Computed values

r2SCAN predicts that Fe8InGaAl6 [Fmmm] (no spin) has a density of states within about 0.4 eV of the Fermi level of 1.384 states/eV per atom.

PET-OMat-S (machine-learned potential) predicts that BiTlSeTe [P-6m2] has a volume of 33.6 Å³ per atom.

Measurements on CrB2 (P6/mmm) find a volume of 7.82 Å³/atom (diffraction). rMS-RPBEl gives CrB2 (chromium diboride) [R-3m] a volume of 7.8 Å³ per atom.

LDA gives Pd7Co [I4/mmm] (remark: not the ground state) a volume of 13.8 Å³ per atom.

HSE06 predicts that Fe6Co2PdNi [P4mm] has a formation energy of -0.28 eV per atom.

SCAN0 gives trigonal GST147 (+3% shear strain between [0001] and [1-100]) (remark: doubtful) a theoretical smallest direct gap of 1.098 eV.

r2SCAN-L predicts that BaPtAs2 [Cmcm] (remark: doubtful: it includes the strain energy of another functional's geometry) has a formation energy of -0.89 eV per atom.

B1WC gives SnC2N4 [Pn-3m] a volume of 27.4 Å³ per atom.

r2SCAN predicts that CdMgSe2 [Cmc21] has an electron effective mass of 0.15 electron masses.

GLLB-SC predicts that GeH3Cl (monochlorogermane) [Cmc2_1] (at 1 GPa) (remark: doubtful) has a hole mass (harmonic mean over directions) of 1.462 m_e.

rVV10 predicts that AuCN (gold monocyanide) [R3m] has a hole mass (harmonic mean over directions) of 1.332 m_e, an elastic constant C11 of 20.52 GPa, an elastic constant C12 of 8.47 GPa, an elastic constant C13 of 9.34 GPa and an elastic constant C33 of 628.1 GPa.

HSEsol predicts that NiCu2Al4 [Cmmm] (on the lattice of IrCu2Al4) has a bulk modulus of 107 GPa.

Experimentally, LiLa2RuO6 (P21/c) has an ordered moment of 2.2 μB (powder, for Ru, neutron diffraction). optB88-vdW predicts that LiLa2RuO6 [C2/m] has a largest spin moment on one atom of 1.899 μB.

r2SCAN predicts that Ir4Al5 [P-1] has a density of states within about 0.2 eV of the Fermi level of 0.202 states/eV per atom.

Experiment gives unstrained IrSn2 (Fm-3m) a band gap of 0 eV (a metal, no gap). HSE06 gives IrSn2 [Fm-3m] (+1.6% biaxial strain in the (001) plane) a theoretical band gap of 0.00 eV.

r2SCAN predicts that BaPdF5 [Immm] has a volume of 18.8 Å³ per atom.